DFT results

Pt; r2SCAN meta-GGA; density of states within about 0.2 eV of the Fermi energy 1.759 states/eV per atom; mean Fermi speed 4.299 10⁵ m/s; arithmetic mean of the Voigt and Reuss shear moduli 54.69 GPa; VRH Young's modulus 153.8 GPa; elastic stiffness constant C$_{11}$ 333.4 GPa; elastic stiffness constant C$_{12}$ 244.4 GPa; vs experiment: shear modulus = 61 GPa (polycrystal, 291 K, pure, cast), Young's modulus = 168 GPa (293 K), C11 = 358 GPa (extrapolated to 0 K), C12 = 251 GPa (fcc)
hexagonal Al1 Fe6 Ga1 Si4 in P6/mmm, no. 191; r2SCAN meta-GGA; elastic stiffness constant C$_{13}$ 54.76 GPa; elastic stiffness constant C$_{33}$ 311.2 GPa; elastic stiffness constant C$_{44}$ 76.76 GPa; max. atomic spin moment m$_s$ 1.899 μ_B; Hill-averaged Poisson ratio 0.222; v$_L$ (polycrystal) 7.131 km s⁻¹
tetragonal Co1 Pd2 Re1 in I4/mmm, no. 139, using the MnPd$_2$Co cell parameters; r2SCAN meta-GGA (remark: doubtful); atomic orbital magnetic moment (most magnetic element) 0.157 μ_B
K3SbO4 in P-43n, -4.5% biaxial strain in the (001) plane; DFT (PBEsol); average electron effective mass 0.49 m_e
Bi2TaPO8 in P2/c; DFT (PBEsol); ΔH$_f$ -2.08 eV atom⁻¹
monoclinic C$_{16}$H$_{11}$BrO in P2$_1$/c, no. 14, pressurized to 3 GPa; HSE06+D3; calculated E$_g$ 2.48 eV
CaCrRh2 in P4/mmm, at 9 GPa; PBEsol+SOC; density of states within about 0.2 eV of the Fermi energy 0.789 states/eV per atom; max. atomic spin moment m$_s$ 1.757 μ_B; maximum magnitude of the site-projected orbital moment 0.026 μ_B
orthorhombic Au1 La1 O2 in Pnnm, no. 58; HSE06 hybrid DFT; calculated lowest direct bandgap 3.379 eV
tetragonal Ru2 W1 Zn1 in P4/mmm, no. 123; HSE06 hybrid DFT; calculated E$_g$ 0.00 eV
tetragonal Ag1 Co6 Ni1 in P4/mmm, no. 123, pressurized to 3 GPa; HSE06 hybrid DFT (remark: doubtful: the cell isn't fully relaxed); calculated E$_g$ 0.00 eV
double perovskite Sr$_2$YSbO$_6$, pressurized to 8 GPa; HSE06 hybrid DFT; calculated lowest direct bandgap 6.310 eV
monoclinic F4 K2 O2 Os1 in C2/m, no. 12; MACE-MPA-0 (machine-learned potential); softest optical mode frequency at q = 0 (negative if unstable) 43.35 cm^-1
CdPtSn in F-43m, on the lattice of MgPtSn; HSE06 hybrid DFT; density of states within about 0.2 eV of the Fermi energy 0.329 states/eV per atom; mean Fermi speed 12.92 10⁵ m/s; arithmetic mean of the Voigt and Reuss shear moduli 27.98 GPa; VRH Young's modulus 78.37 GPa; elastic stiffness constant C$_{11}$ 166.6 GPa; elastic stiffness constant C$_{12}$ 113.7 GPa
hexagonal K1 Lu1 O2 in P6$_3$/mmc, no. 194, pressurized to 10 GPa; DSH; calculated E$_g$ 7.44 eV
tetragonal Co1 Mn4 Ta5 in P4/mmm, no. 123; MACE-MPA-0 (machine-learned potential); bulk modulus 237 GPa
triclinic C$_{11}$H$_8$BrN$_3$O in P$\bar{1}$, no. 2, pressurized to 4 GPa; rVV10; atomic volume 8.9 Å3/atom; vs experiment: C11H8BrN3O (P-1) at ambient pressure: volume = 10.68 Å³/atom (120 K, diffraction)
trigonal S1 Se7 Sn3 Ti1 in P3m1, no. 156; PBEsol0; calculated E$_g$ 1.34 eV
tetragonal Br5 I1 Mo1 Rb2 in I4mm, no. 107; HSE06 hybrid DFT; magnetization M 0.22 μB per atom
trigonal Al1 Ga1 N2 in P$\bar{3}$m1, no. 164; HSE06+D3; calculated lowest direct bandgap 3.635 eV
Cr6N in P-31m; OFR2; density of states within about 0.2 eV of the Fermi energy 1.137 states/eV per atom
monoclinic Se5 Te3 W4 in Cm, no. 8, uniaxial strain ε = +1.2% along [010]; r2SCAN+D3(BJ) (remark: doubtful); average electron effective mass 0.58 m_e
orthorhombic Au1 Li2 in Immm, no. 71; optB88-vdW (remark: doubtful: it relaxed to a cell whose proportions differ from the given one's by over 8%); ΔH$_f$ -0.49 eV atom⁻¹
orthorhombic Ga1 Na1 S1 Te1 in Ima2, no. 46, pressurized to 4.5 GPa; HISS+SOC; calculated lowest direct bandgap 2.347 eV; hole effective mass (harmonic mean over directions) 0.606 m_e
orthorhombic Ag1 Pd1 Rh1 Zr1 in Pmmm, no. 47; OFR2; atomic volume 16.0 Å3/atom